* L21 Co2FeSn, (311) slab: r2SCAN E_surf 1.86 J/m²
* Fe2MnAl [I4/mmm]: r2SCAN enthalpy of formation -0.10 eV/atom
* tetragonal Ta5Si3: r2SCAN modulus of rigidity 146 GPa, Young's modulus E 362 GPa
* Tl2SnF6 [No. 164]: the RPA on formation and cohesion (on r2SCAN's orbitals) RPA atomization energy per atom 3.73 eV/atom
* Pb6S5 [No. 12]: rev-vdW-DF2 atomic volume 27.7 Å3/atom
* KCo2Se2 [I4/mmm]: PBEsol enthalpy of formation -0.50 eV/atom
* Zr2CuGeSi3 [No. 63], (101) slab: r2SCAN E_surf 1.80 J/m²
* SrMn2As2 [No. 139]: r2SCANh theoretical lowest direct bandgap 1.53 eV, mass per unit volume 5.15 g cm⁻³, energy above the lowest-energy combination of other phases 36 meV/atom
* ε-Hf3N2: r2SCAN net magnetic moment μ 0.00 Bohr magnetons per atom
* Ca7Sb3N2 [No. 139]: r2SCAN+rVV10 atomic volume 24.4 Å3/atom
* Ba2ZnSi2O7 [No. 15]: r2SCAN atomic volume 14.9 Å3/atom [lab value: volume 14.81 Å³/atom (293 K, diffraction)]
* HfCr2B2 [No. 139]: r2SCAN mass per unit volume 9.48 g cm⁻³, energy above the lowest-energy combination of other phases 135 meV/atom, cohesive energy (E_coh) 5.65 eV/atom, electronic density of states at the Fermi level N(E_F) 0.37 per eV per atom
* Li5Ni2Fe5O12 [P2/m]: r2SCAN+U enthalpy of formation -1.80 eV/atom
* ThNb2C2 [No. 15], (10-1) slab: r2SCAN work function 3.42 eV
* Sc2FeRh5B2 [No. 127]: r2SCAN mass per unit volume 8.65 g cm⁻³, energy above the lowest-energy combination of other phases -52 meV/atom, cohesive energy (E_coh) 6.02 eV/atom, electronic density of states at the Fermi level N(E_F) 0.27 per eV per atom
* La2ZnGa3 [No. 69], (110) slab: r2SCAN E_surf 1.08 J/m²